Calculated properties

NbMo2Al in P4/mmm
functional: PBEsol
θD^el: 397.2 K

Ni2Al in I4/mcm
functional: r2SCAN
volume per atom: 11.9 Å^3/atom

Ba2Sr2SeSTe2 in Pmm2, 1 + 1 superlattice
functional: LDA
remark: doubtful: it includes the strain energy of another functional's geometry
ΔEf: -2.04 eV per atom

LiCuGeSe3 in P1, superlattice with 1/1 periodicity
functional: TM
remark: doubtful: it includes the strain energy of another functional's geometry
ΔEf: -0.47 eV per atom

NpGa2 in P6/mmm
functional: PBEsol
N(E) within ~0.4 eV of EF: 1.598 states/eV per atom
spin polarisation near the Fermi level: 44.51 %
largest single-site spin moment (m_max): 3.210 μ_B

Ta2NiRh in Pmm2, superlattice with 1/1 periodicity
functional: r²SCAN+rVV10
ΔEf: -0.28 eV per atom

Ba2MgCu3Sb2P2 in Pmm2, superlattice with 1/1 periodicity
functional: PBEsol
ρ: 6.196 g cm⁻³
average nearest-neighbor distance ⟨dNN⟩: 2.706 Å
lattice parameter a: 4.413 Å
lattice constant b: 4.553 Å
lattice constant c: 10.61 Å
mean interatomic distance between antimony and its 4 nearest neighbouring atoms: 2.657 Å

Zr2PtCo3Si4 in P-4m2
functional: PBEsol
calculated bandgap: 0.00 eV

NbSeS in R3m, superlattice with 1/1 periodicity
functional: HSE12
calculated bandgap: 0.00 eV

TiCo2CuGa2 in Amm2
functional: PET-OMat-S (machine-learned potential)
ΔEf: -0.27 eV per atom

Cu4Ge2TeSSe4 in Cm, superlattice with 1/1 periodicity
functional: HSE06
median optical transition energy E_med: 3.525 eV

Y5P in R-3m
functional: LDA
remark: doubtful: it includes the strain energy of another functional's geometry
ΔEf: -0.44 eV per atom

rock-salt HgTe in Fm-3m
functional: r2SCAN
ρ: 9.616 g cm⁻³
average nearest-neighbor distance ⟨dNN⟩: 3.049 Å
lattice parameter a: 6.097 Å
mean interatomic distance between mercury and its 6 nearest neighbouring atoms: 3.049 Å
observed: HgTe (F-43m): density = 8.081 g/cm³ (single crystal, 290 K)

CoSi in C2/m
functional: r2SCAN
calculated bandgap: 0.00 eV

Mg2Cd2CoCu3 in P4/mmm, superlattice with 2/2 periodicity
functional: HSE06
N(E) within ~0.4 eV of EF: 0.261 states/eV per atom
spin polarisation near the Fermi level: -8.37 %

MgSiAsP in P-4, 2 + 2 superlattice
functional: HSE06
ρ: 2.993 g cm⁻³
average nearest-neighbor distance ⟨dNN⟩: 2.361 Å
lattice parameter a: 5.815 Å
lattice constant c: 10.39 Å
mean interatomic distance between phosphorus and its 4 nearest neighbouring atoms: 2.406 Å
mean interatomic distance between arsenic and its 4 nearest neighbouring atoms: 2.474 Å

FeCoRuGe in R-3m, superlattice with 2/2 periodicity
functional: PBEsol
total magnetic moment per atom: 1.16 μB per atom
observed: FeCoRuGe (F-43m): saturation moment per atom = 1.25 μB (5 K, isothermal magnetisation)

YNi4In in F-43m
functional: PET-OMat-S (machine-learned potential)
volume per atom: 14.5 Å^3/atom

HfCu3 in Pm-3m
functional: vdW-DF-cx
calculated bandgap: 0.00 eV

SrYO2I in I4mm
functional: vdW-DF2
remark: doubtful: it includes the strain energy of another functional's geometry
ΔEf: -3.19 eV per atom

Sr2CaMgCd2Sb2As2 in Cm
functional: PBEsol
remark: doubtful
electron band mass: 0.35 m0

TaNbFe4Pt2 in P4/mmm, superlattice with 2/2 periodicity
functional: PBEsol+DMFT
largest lasting magnetic moment of any d shell in the paramagnetic regime: 0.878 μ_B
maximum equal-time d-shell moment: 1.970 μ_B
quasi-particle mass in units of the bare band mass: 2.004

TiWMn in I4mm
functional: HSE06
ΔEf: 0.36 eV per atom

α-W
functional: PET-OMAD-S (machine-learned potential)
bulk modulus B: 295 GPa
observed: bulk modulus = 311 GPa (bcc, single crystal, 300 K, adiabatic)

CuAsSe in Pnma
functional: MACE-MPA-0 (machine-learned potential)
ΔEf: -0.13 eV per atom

Y2NiRh in Pmmn, superlattice with 2/2 periodicity
functional: r²SCAN+rVV10
volume per atom: 21.4 Å^3/atom

3R-NbS2 in R3m
functional: rVV10
N(E) within ~0.4 eV of EF: 0.733 states/eV per atom

AlGaS2Te in Pmm2, superlattice with 2/2 periodicity
functional: DSH
onset of the high-absorption region (α ≥ 10/μm): 4.076 eV
reflectance R at λ = 589 nm: 16.91 %
index of refraction n for 589 nm light: 2.397
optical constant k at λ = 589 nm: 0.000
index of refraction n for 193 nm light: 2.956
optical constant k at λ = 193 nm: 1.534

BaSrNi2S6 in P-6m2, 1 + 1 superlattice
functional: PET-OMat-S (machine-learned potential)
ΔEf: -0.87 eV per atom

Ti4Zn2ON in C2/m, superlattice with 2/2 periodicity
functional: r2SCAN
volume per atom: 12.6 Å^3/atom

Ru6Al5Ge in Cmmm
functional: PBEsol
ΔEf: -0.59 eV per atom

ScTiGa in P4/nmm
functional: r2SCAN
ΔEf: -0.52 eV per atom